DFT (LDA) run on Pb₂TeS (space group P4/mmm, no. 123) finished: volume = 28.5 Å³ per atom
DFT-r2SCAN run on Cr3Si-type Nb₃Sb finished: volume = 18.4 Å³ per atom [measured: volume 18.24 Å³/atom (diffraction)]